## CuSnSb2 [R3m, no. 160]
DFT (PBEsol) results
remark: without LO-TO splitting
highest zone-center phonon frequency: 211 cm-1

## Mo2SSe3, 2D sheet, biaxially strained in plane by +1.5%
CHGNet 0.3.0 (machine-learned potential) results
remark: without LO-TO splitting
highest zone-center phonon frequency: 342 cm-1

## MoCoAl2 [P4/mmm, no. 123]
DFT-LDA results
remark: without LO-TO splitting
highest zone-center phonon frequency: 387 cm-1

## Ta2Cl [C2/m]
SevenNet-l3i5 (machine-learned potential) results
remark: without LO-TO splitting
highest zone-center phonon frequency: 223 cm-1

## H2ZnO2, sheet, +1% biaxial strain in its plane
PET-OMat-S (machine-learned potential) results
remark: without LO-TO splitting
highest zone-center phonon frequency: 3785 cm-1

## anatase titanium dioxide
DFT (PBEsol) results
remark: without LO-TO splitting
highest zone-center phonon frequency: 622 cm-1
experimental value: highest zone-centre phonon = 639 cm⁻¹ (anatase, powder, Raman)

## rock-salt strontium oxide, +2% axial strain in the [001] direction
DFT (PBEsol) results
remark: without LO-TO splitting
highest zone-center phonon frequency: 218 cm-1
experimental value: unstrained SrO (Fm-3m): highest zone-centre phonon = 224 cm⁻¹

## niobium disulfide (NbS2), 2D sheet, biaxially strained in plane by +6%
DFT (PBE) results
remark: without LO-TO splitting
highest zone-center phonon frequency: 357 cm-1

## TaNbCo6 [P4/mmm]
MACE-MPA-0 (machine-learned potential) results
remark: without LO-TO splitting
highest zone-center phonon frequency: 240 cm-1

## Al2AsSb [R3m], -1.5% uniaxial strain along [0001]
MACE-MPA-0 (machine-learned potential) results
remark: without LO-TO splitting
highest zone-center phonon frequency: 337 cm-1

## TlSbTe2 [R-3m]
DFT (PBE) results
remark: without LO-TO splitting
highest zone-center phonon frequency: 130 cm-1

## In2GaSb3 [I-4m2, no. 119]
DFT (PBEsol) results
remark: without LO-TO splitting
highest zone-center phonon frequency: 201 cm-1

## AlGa2N3 [Imm2], +1.5% biaxial strain in the (001) plane
PET-OMat-S (machine-learned potential) results
remark: without LO-TO splitting
highest zone-center phonon frequency: 669 cm-1

## D022 niobium trialuminide, +3.6% axial strain in the [001] direction
DFT (PBEsol) results
remark: without LO-TO splitting
highest zone-center phonon frequency: 361 cm-1

## half-Heusler LiAlGe
MACE-MPA-0 (machine-learned potential) results
remark: without LO-TO splitting
highest zone-center phonon frequency: 310 cm-1

## CoAg3 [P-6m2]
MACE-MPA-0 (machine-learned potential) results
remark: without LO-TO splitting
highest zone-center phonon frequency: 182 cm-1

## WPt [P4/mmm], -1.5% uniaxial strain along [110]
EAM (force field) results
remark: without LO-TO splitting
highest zone-center phonon frequency: 149 cm-1

## HgSnSeTe [P4/mmm, no. 123]
PET-MAD-S 1.6 (machine-learned potential) results
remark: without LO-TO splitting
highest zone-center phonon frequency: 113 cm-1

## MoRuSi [F-43m, no. 216]
r2SCAN meta-GGA results
remark: without LO-TO splitting
highest zone-center phonon frequency: 312 cm-1

## HfNi2 [Fd-3m, no. 227], same cell size and shape as HfW2
MACE-MPA-0 (machine-learned potential) results
remark: without LO-TO splitting
highest zone-center phonon frequency: 137 cm-1

## TiW [Cmmm, no. 65], (001) biaxial strain, ε_∥ = -3%, ε_⊥ = 0
MACE-MPA-0 (machine-learned potential) results
remark: without LO-TO splitting
highest zone-center phonon frequency: 278 cm-1

## HgZnSe2 [P3m1, no. 156], +2% [0001] uniaxial strain, lateral dimensions fixed
Stillinger-Weber (force field) results
remark: without LO-TO splitting
highest zone-center phonon frequency: 310 cm-1

## Mg3Y2Bi4 [P-43m, no. 215]
MACE-MPA-0 (machine-learned potential) results
remark: without LO-TO splitting
highest zone-center phonon frequency: 222 cm-1

## Pt2Si3 [P63/mmc], -2.25% biaxial strain in the (0001) plane, other dimensions held
MACE-MPA-0 (machine-learned potential) results
remark: without LO-TO splitting
highest zone-center phonon frequency: 359 cm-1

## Pb3MgO4 [P4/mmm, no. 123]
DFT-LDA results
remark: without LO-TO splitting
highest zone-center phonon frequency: 586 cm-1

## magnesium tin nitride (MgSnN2) [R3m, no. 160], +1% axial strain in the [0001] direction
DFT (PBE) results
remark: without LO-TO splitting
highest zone-center phonon frequency: 642 cm-1

## ZnCdTe2 [P-4m2, no. 115], (001) biaxial strain, ε_∥ = +3.6%, ε_⊥ = 0
bond-order (force field) results
remark: without LO-TO splitting
highest zone-center phonon frequency: 217 cm-1

## AlGa [P4/mmm, no. 123]
r2SCAN meta-GGA results
remark: without LO-TO splitting
highest zone-center phonon frequency: 257 cm-1

## Li6O2ClBr [P4/mmm, no. 123], under biaxial strain of +2% in the (001) plane
DFT-LDA results
remark: without LO-TO splitting
highest zone-center phonon frequency: 631 cm-1

## beta-TaNO [P21/c], -3.6% uniaxial strain along [001], other dimensions held
DFT (PBE) results
remark: without LO-TO splitting
highest zone-center phonon frequency: 849 cm-1
experimental value: unstrained TaNO (P21/c): highest zone-centre phonon = 835 cm⁻¹ (powder, Raman at ambient conditions)

## ZrSi2 [I4/mmm]
PET-OMAD-S (machine-learned potential) results
remark: without LO-TO splitting
highest zone-center phonon frequency: 292 cm-1

## rutile tin dioxide
PET-MAD-S 1.6+D3(BJ) (machine-learned potential) results
remark: without LO-TO splitting
highest zone-center phonon frequency: 767 cm-1
experimental value: highest zone-centre phonon = 776 cm⁻¹ (rutile, single crystal, B2g, Raman)